Simulation summary

| Crystal | Symmetry | System | Theory | Remark | Result | lab value |
|---|---|---|---|---|---|---|
| ScSi | Pnma | (210) surface | DFT (r2SCAN) | on (210), next to Sc | ΔE‡_diss from H2(g) (r²SCAN) 0.22 eV; r2SCAN E_act for H2_ads dissociation 0.47 eV; transition-state energy ETS for dissociative adsorption of H2 (r²SCAN) 0.22 eV | - |
| BaCO3 | R3m | (12-32)-oriented surface | r²SCAN+rVV10 | - | surface energy σ 0.76 J/m^2 | - |
| RbSbO2 | C2/c | - | G0W0 with spin-orbit coupling | - | theoretical VBM–CBM gap 4.16 eV | - |
| HgTa4Te2 | I4/mmm | - | DFT (r2SCAN) | with spin-orbit coupling | decomposition energy ΔEd (compound minus competing phases) 62 meV per atom | - |
| IrRh3Bi4Ba8O20 | P1 | - | r²SCAN with spin-orbit coupling | - | r²SCAN spin-splitting energy ΔE at the VBM 56 meV; conduction-band-edge spin splitting calculated with r²SCAN 34 meV; linear spin-splitting coefficient at the conduction band minimum (r2SCAN) 0.32 eV Å; Rashba-like share of the spin pattern at the bottom of the conduction band (r2SCAN meta-GGA) 73 %; fraction of the CBM spin texture along a single axis (r2SCAN) 82 % | - |
| TiK2Cl4 | Pbam | - | r²SCAN+U | - | maximum on-site magnetic moment 1.57 μ_B; μ_0M_s 0.00 T; energy of the lowest non-ferromagnetic order relative to the ferromagnetic state -1 meV per magnetic atom | - |
| WTaNaSi4As2P6 | Pmma | - | hybrid DFT (HSE06) | - | theoretical min. direct gap 1.02 eV | - |
| D022 Al3Ta | - | - | r²SCAN+rVV10 | - | cell volume per atom 15.6 Å3/atom | volume = 15.75 Å³/atom (293 K, diffraction) |
| CuBF6 | C2/m | start: r²SCAN | spin-polarised G₀W₀@r²SCAN | - | r²SCAN-based G₀W₀ offset of the lowest unoccupied d level above the conduction band edge 0.00 eV | - |
| CuNaI2 | P3m1 | - | DFT (r2SCAN) | - | magnetic moment per atom 0.00 Bohr magnetons per atom | - |
| Zn10Sc4Sr3 | P-6m2 | - | DFT-PBEsol | - | cell volume per atom 22.6 Å3/atom | - |
| Cd2MgSe3 | Cmc2_1 | (110)-oriented surface | r²SCAN+rVV10 | - | surface energy σ 0.48 J/m^2 | - |
| GaCo4Y | Cmmm | - | DFT (r2SCAN) | - | magnetic moment per atom 0.00 Bohr magnetons per atom | GaCo4Y (alloy, P6/mmm): saturation moment per atom = 0.7167 μB (4 K, magnetisation to 9 T) |
| V2CaO4 | Fddd | - | r²SCAN+U | - | ρ 4.07 g/cm3; decomposition energy ΔEd (compound minus competing phases) 77 meV per atom | - |
| TlBO2 | P4_1 | - | DFT (r2SCAN) | - | formation energy -1.97 eV per atom | - |
| InSc4N3 | P6_3/mmc | - | DFT (r2SCAN) | - | magnetic moment per atom 0.00 Bohr magnetons per atom | - |
| Zr3Ca2O8 | P-1 | - | LAK | - | formation energy -3.60 eV per atom | - |
| BiTa2 | P4/nmm | - | rev-vdW-DF2 | - | formation energy 0.05 eV per atom | - |
| luzonite-type In0.25Ga0.75As | - | (100)-oriented surface | r²SCAN+rVV10 | - | surface energy σ 0.97 J/m^2 | - |
| Hf4Te9 | P-3m1 | - | r²SCAN+rVV10 | the magnetic order is undecided | magnetic moment per atom 0.04 Bohr magnetons per atom | - |
| OsPt3Si2 | P-4m2 | (110) surface | DFT (r2SCAN) | - | surface energy σ 2.10 J/m^2 | - |
| ZnAl8As6Se4 | C222 | - | r²SCAN+rVV10 | - | magnetic moment per atom 0.00 Bohr magnetons per atom | - |
| Ga2Th2KGe2N2 | R-3m | - | r²SCAN+rVV10 | the magnetic order is undecided | magnetic moment per atom 0.04 Bohr magnetons per atom | - |
| Ru15WTi16 | Fm-3m | (111)-oriented surface | DFT (r2SCAN) | - | surface energy σ 3.03 J/m^2 | - |
| AlBeMgLiTe4 | I-4 | - | r²SCAN+rVV10 | - | formation energy -0.77 eV per atom | - |
| CdZnNH2F3 | Cmc2_1 | (111)-oriented surface | DFT (r2SCAN) | - | surface energy σ 0.45 J/m^2 | - |
| MgAg2SiSe3S | Cm | (001)-oriented surface | DFT (r2SCAN) | may be polar | surface energy σ 1.02 J/m^2 | - |
| GaPdRhMn | I-4m2 | (112)-oriented surface | DFT (r2SCAN) | - | surface energy σ 1.59 J/m^2 | - |
| RbTi5O8 | C2/m | - | DFT (r2SCAN) | - | compression modulus 115 GPa | - |
| Al2In2PtPd7 | Pmm2 | (001)-oriented surface | RPBE | on the PdIn side of (001), C next to Pd, O to In and Pd | activation barrier Ea for dissociating gaseous CO2 on the surface, calculated with the RPBE functional 1.97 eV; dissociative chemisorption energy of CO2 with fragments on neighbouring sites at the RPBE level 1.65 eV; transition-state energy ETS for dissociative adsorption of CO2 with the RPBE functional 1.97 eV | - |
| Cu2GeS3 | Imm2 | elements: metals | DFT (r2SCAN) | - | lowest E_f (antisite pair) 1.58 eV | - |
| Mo2HgCaO8 | I-4 | - | DFT (r2SCAN) | - | shear elastic modulus 26 GPa; Young modulus 72 GPa | - |